Simulation summary

As measured, CsZn4P3 (P4/mmm) has a volume of 21.56 Å³/atom (200 K, diffraction). MACE-MPA-0 (machine-learned potential) predicts that CsZn4P3 [P4/mmm] has a volume of 22.2 Å³ per atom.

HSE06+D3(BJ) gives V2Se [P4/nmm] (on the lattice of Ta2Se) a lowest optical phonon at the zone centre (negative if imaginary) of -233.0 cm⁻¹.

PBEsol gives La3Cd2Sn2 [Immm] a bulk modulus of 54 GPa.

AM05 gives Zr2TaRu6Zn3 [Cmmm] a calculated band gap of 0.00 eV.